First-principles data

PBEsol predicts that TlInBi2 intermetallic [P4/mmm] has a volume of 29.2 Å³/atom.

PBEsol predicts that Re3Co5 [Pmm2] (+1.2% biaxial strain in the (010) plane) has a longest distance from Re to its first shell of neighbours of 2.820 Å and a strain normal to the (010) plane of -0.843 %.

r2SCAN gives the yttrium scandium indium nitride Y2ScInN4 [R-3m] (remark: without LO-TO splitting) a top optical phonon of 598 cm-1.

PET-OMAD-S (machine-learned potential) predicts that ordered Sn0.4Si0.1Ge0.5 [Imm2] has an energy of formation of 0.07 eV/atom.

Experimentally, Co (P63/mmc) at ambient pressure has a volume of 11.07 Å³/atom (diffraction). MEAM (force field) gives hcp Co [P6_3/mmc] (at p = 5 GPa) a volume of 10.8 Å³/atom.

PBEsol gives the tantalum platinum silicide Ta3PtSi4 [Pm] a volume of 15.1 Å³/atom.

PBEsol predicts that the barium calcium hafnium oxide BaCaHf2O6 [Fm-3m] has a bulk modulus of 177 GPa.

PBEsol predicts that the magnesium manganese selenide MgMn3Se4 [P-4m2] has a density of 4.396 g/cm³, a mean distance to the nearest neighbour of 2.482 Å, a lattice constant a of 4.063 Å, a lattice constant c of 11.55 Å and a mean distance from the Se site to its 4 nearest neighbours of 2.493 Å.

optB86b-vdW predicts that ordered Sn0.125Si0.875 [Pm] (+1% isotropic strain within the (001) plane) (remark: doubtful: the gap is so narrow that the bands may be crossed or inverted) has a theoretical band gap of 0.12 eV.

rev-vdW-DF2 gives SnHgSTe [Amm2] a density of states within about 0.2 eV of the Fermi level of 0.288 states/eV per atom and a mean Fermi velocity of 7.084 10⁵ m/s.

PBE+D3(BJ) gives ordered GaSe0.875S0.125 [P3m1] a lattice constant a of 3.760 Å, a lattice constant c of 31.61 Å, a density of 4.904 g/cm³, a mean distance to the nearest neighbour of 2.456 Å, a shortest distance from Ga to its first shell of neighbours of 2.400 Å and a longest distance from Ga to its first shell of neighbours of 2.478 Å.

PBE predicts that a freestanding sheet of palladium tantalum niobium selenide PdTaNbSe6 has a density of states within about 0.2 eV of the Fermi level of 0.185 states/eV per atom.

r2SCAN gives AgCu2Au intermetallic [P3m1] (+1.2% isotropic strain within the (10-10) plane) a density of states within about 0.2 eV of the Fermi level of 0.274 states/eV per atom and a mean Fermi velocity of 11.81 10⁵ m/s.

PBE predicts that the zirconium platinum sulfide Zr3PtS8 [R-3m] has a mean electron mass of 0.45 m_e.

PBEsol predicts that Cd2HgTe3 [P3m1] (+2.25% shear strain between [1-100] and [11-20]) has an energy relative to the unstrained cell of 0.661 meV/atom and a shear stress of 0.310 GPa.

rev-vdW-DF2 predicts that PtWS4 [P2/m] has a volume of 18.9 Å³/atom.

PBEsol gives MoCuCo2 intermetallic [P4/mmm] (using the TaCuCo2 cell parameters) a mean distance to the nearest neighbour of 2.521 Å and a mean distance from the Mo site to its 12 nearest neighbours of 2.573 Å.

PBE gives Au5Ag [P2/m] (+1.2% biaxial strain in the (001) plane) a lattice constant a of 5.124 Å, a lattice constant b of 2.995 Å, a lattice constant c of 7.072 Å, a density of 16.72 g/cm³, a mean distance to the nearest neighbour of 2.898 Å and a shortest distance from Ag to its first shell of neighbours of 2.892 Å.

In experiments on YPb3 (Pm-3m), the formation enthalpy is -112.1 kJ/mol (direct isoperibol calorimetry). LDA predicts that YPb3 intermetallic [Pm-3m] has an energy of formation of -0.42 eV/atom.

rev-vdW-DF2 gives Mo2S3Se [P3m1] (-1.5% uniaxial strain along [1-100]) a volume of 18.5 Å³/atom.

r²SCAN+D4 gives the magnesium zinc oxide MgZn6O7 [Imm2] ((001)-plane biaxial strain: +3%, cell clamped out of plane) a hole mass (harmonic mean over directions) of 0.627 m_e.

r2SCAN gives Hf2Ti3B2C3 [Cm] a density of states within about 0.2 eV of the Fermi level of 0.290 states/eV per atom.

r2SCAN predicts that the lithium titanium oxide Li8TiO6 [P6_3cm] has a shear modulus (Hill average) of 52.83 GPa, a Young's modulus (Hill average) of 129.6 GPa, an elastic constant C11 of 144.1 GPa, an elastic constant C12 of 50.90 GPa and an elastic constant C13 of 46.51 GPa.

rigid-ion Morse (force field) predicts that GeSi2O6 [C2] (-1% biaxial strain in the (001) plane) has a volume of 13.5 Å³/atom.